cubic EuF₂ | SevenNet-0 (machine-learned potential) | enthalpy of formation: -3.8 eV per atom; vs lab value: formation enthalpy = -1188 kJ/mol (298 K, Knudsen effusion with gas dissociation energy)
2H-TaS₂ in P6₃/mmc, two-dimensional crystal, 2 monolayers | PBE+D3(BJ) | average DOS within approximately ±0.2 eV of the Fermi level: 0.745 states/eV per atom
BiSbSeTe₂ in Cm, As_Se (3-fold site), on 1 of 6 sublattice sites | PBEsol+D3(BJ) (remark: doubtful: it includes the strain energy of another functional's geometry) | substitutional energy: 0.9 eV
TaWN2 in Pmm2, F substituting for N (next to 4 Ta and 2 W), 12.5% F | DFT-PBEsol | average DOS within approximately ±0.4 eV of the Fermi level: 0.384 states/eV per atom